YLaIrZn (#216) by PBEsol -> density of states within about 0.2 eV of the Fermi energy 0.553 states/eV per atom, average v_F 5.513 10⁵ m/s, isotropic shear modulus μ (Hill approximation) 27.28 GPa, E_VRH 74.46 GPa, elastic tensor component C11 131.4 GPa, elastic tensor component C12 71.80 GPa
C6N4 (P21/c), at 2 GPa by r2SCAN+D3(BJ) -> lattice constant a 6.623 Å, b-axis lattice constant 5.775 Å, unit-cell edge length c 9.082 Å, density 1.605 g/cm³, mean nearest-neighbor separation 1.194 Å, min. C–1NN distance 1.152 Å; vs experiment: C6N4 (P21/c): b = 6.21 Å (295 K, X-ray diffraction, on the paper's own axes)